r2SCAN meta-GGA predicts that LaV$_3$O$_9$ (P2$_1$/m, #11) has a self-trapped electron level depth of 1.34 eV and an electron self-trapping energy of 0.50 eV.

r²SCAN, harmonic gives HfZr$_2$N$_4$ (Cmcm, #63) a lowest zone-centre optical mode frequency calculated with r2SCAN (negative if imaginary) of -39 1/cm, a r2SCAN maximum zone-center phonon frequency without the nonanalytic correction of 708 1/cm, a lowest cell-doubling phonon frequency (r2SCAN, negative if imaginary) of 32 1/cm, a largest imaginary phonon frequency (r2SCAN, given as negative, 0 if none) of -39 1/cm and a highest frequency in the r²SCAN phonon dispersion of 724 1/cm.

r2SCAN meta-GGA gives Ti3Nb13 (Amm2) an incompressibility of 159 GPa.

r2SCAN meta-GGA predicts that TiAu2 (I4/mmm) has a calculated energy band gap of 0.00 eV.

a search for surface states (r²SCAN) predicts that Cu$_2$GeTeS$_2$ (Imm2, #44) (remark: a learned potential puts a cut that couldn't be used 0.06 J/m² lower; a narrow gap among heavy atoms, without spin-orbit coupling) has a calculated extent of unoccupied surface states into the band gap of 0.00 eV, a calculated in-gap extent of occupied surface states above the bulk VBM of 0.00 eV and a calculated energy range of the band gap covered by surface states of 0.00 eV.

a hydrogen-like model (on r²SCAN's band mass) gives Sn$_\text{In}$ in Ba$_2$In$_2$O$_5$ (Ima2, #46) (remark: a hydrogen-like estimate) a position of the defect's donor level below E$_{CBM}$ of 0.02 eV and a distance of the deepest charge transition level from the closer band edge of 0.02 eV.

RPBE predicts that a (111)-oriented Co$_3$Ir surface (Pm$\bar{3}$m, #221) (remark: on (111), O next to Co, H to Ir) has a RPBE energy barrier for dissociative chemisorption of H$_2$O(g) of 0.82 eV and a H$_2$O dissociation TS energy (RPBE) of 0.82 eV.

r²SCANh gives Ag$_{40}$GaSb$_7$S$_{32}$ (Cm, #8) a calculated band gap in the presence of spin-orbit coupling of 1.53 eV, a density ρ of 6.07 g/cm^3 and a signed distance to the hull of all other phases (positive above) of 18 meV atom⁻¹.

r²SCAN+rVV10 predicts that Ag$_8$Sn$_3$VTe$_4$S$_8$ (Fmm2, #42) has a net magnetic moment μ of 0.00 μB per atom.

r²SCAN, against HSE06's band edges gives Al$_\text{Ge}$ in olivine-type Mg$_2$GeS$_4$ an acceptor ionisation energy (E$_A$ − E$_V$) of 0.73 eV and a distance of the deepest charge transition level from the closer band edge of 0.73 eV.

the study of doping limits (r²SCAN, against HSE06's band edges) gives melilite-type Sr$_2$MgGe$_2$O$_7$ a p-type pinning level E$_{pin}$ − E$_{VBM}$ of 2.03 eV and an n-type doping limit below the CBM of 0.35 eV.

DFT (PBEsol) predicts that Cs$_2$Th$_3$Te$_6$ (C2/m, #12) has a cell volume per atom of 41.7 Å³/atom.

r2SCAN meta-GGA predicts that the (010) surface of MgCoGa2 (Cmcm) (remark: on (010), with the saddle 0.02 eV below the gas) has an E$_a$(NH$_3$(g) dissociative adsorption, r2SCAN) of 0.00 eV.

r²SCAN+rVV10 predicts that a (103)-oriented chalcopyrite CdGeAs$_2$ surface has a surface energy of 0.75 J m-2.

r2SCAN meta-GGA predicts that BiSc$_3$O$_6$ (R$\bar{3}$, #148) has a density ρ of 5.52 g/cm^3, a signed distance to the hull of all other phases (positive above) of 182 meV atom⁻¹ and a cohesive energy (E$_{coh}$) of 6.17 eV/atom.

r2SCAN meta-GGA gives Al7RhTi8N16 (P-1) a formation enthalpy of -1.43 eV/atom.

r2SCAN meta-GGA predicts that Nd$_3$SbTe$_2$ (Immm, #71) has a cell volume per atom of 32.4 Å³/atom.

HSE06+D3 gives zinc-blende InSb (F-43m) a cell volume per atom of 33.4 Å³/atom. In experiments on it, the volume is 33.98 Å³/atom (diffraction).

PBE0 predicts that SrAg$_7$Au$_8$F$_{32}$ (I422, #97) has a density ρ of 6.63 g/cm^3 and a signed distance to the hull of all other phases (positive above) of 38 meV atom⁻¹.

r2SCAN meta-GGA gives CaLa2Cu2Pb2As4 (P-3m1) a formation enthalpy of -0.83 eV/atom.

band alignment in G0W0 (on r²SCAN's bands) predicts that a (001)-oriented Nd$_5$As$_2$O$_{10}$Cl surface (C2/m, #12) (remark: 4f levels left out) has an IP (G0W0) of 6.94 eV and an EA (G0W0, most stable surface) of 1.59 eV.

r²SCAN+rVV10 predicts that Ag$_2$CuAsSe$_4$ (I$\bar{4}$2m, #121) has a net magnetic moment μ of 0.00 μB per atom.

HSE06 hybrid DFT gives BaMg$_2$S$_3$ (Immm, #71) a calculated energy band gap of 2.90 eV.

DFT (PBEsol) gives a (311)-oriented Sc$_2$Co$_5$GaB$_2$ surface (P4/mbm, #127) (without spin polarization) a work function φ of 4.24 eV.

r2SCAN meta-GGA gives a (10$\bar{1}$4)-oriented Ba$_2$MnRuO$_6$ surface (R$\bar{3}$m, #166) a surface energy of 1.10 J m-2.

r2SCAN meta-GGA gives scheelite-type YAsO$_4$ an incompressibility of 159 GPa. In experiments on YAsO4 (I41/a), the bulk modulus is 149 GPa (powder, 295 K, synchrotron XRD in a diamond-anvil cell).

r2SCAN meta-GGA predicts that L12 TaIr3 (Pm-3m) has a cell volume per atom of 14.8 Å³/atom. Experiment gives it a volume of 14.70 Å³/atom (diffraction).

r2SCAN meta-GGA predicts that Rb$_2$BaOsO$_6$ (C2/m, #12) has a density ρ of 5.60 g/cm^3, a signed distance to the hull of all other phases (positive above) of 4 meV atom⁻¹ and a cohesive energy (E$_{coh}$) of 4.66 eV/atom.

BEEF-vdW, on RPBE's structures predicts that a (101)-oriented FeZn surface (P4/mmm, #123) has a COOH adsorption energy (BEEF-vdW) of -0.85 eV, an E$_{ads}$(COOH) − E$_{ads}$(HCOO) (BEEF-vdW) of 0.82 eV and a HCOO adsorption energy (BEEF-vdW) of -1.67 eV.

r²SCAN+rVV10 predicts that Al$_2$TeS$_2$ (I4$_1$md, #109) has a formation enthalpy of -1.02 eV/atom.

r2SCAN meta-GGA predicts that Zr$_5$Se$_4$ (I4/m, #87) has a cell volume per atom of 22.2 Å³/atom.

r2SCAN meta-GGA predicts that Bi$_2$InO$_5$ (Pnma, #62) has a net magnetic moment μ of 0.00 μB per atom.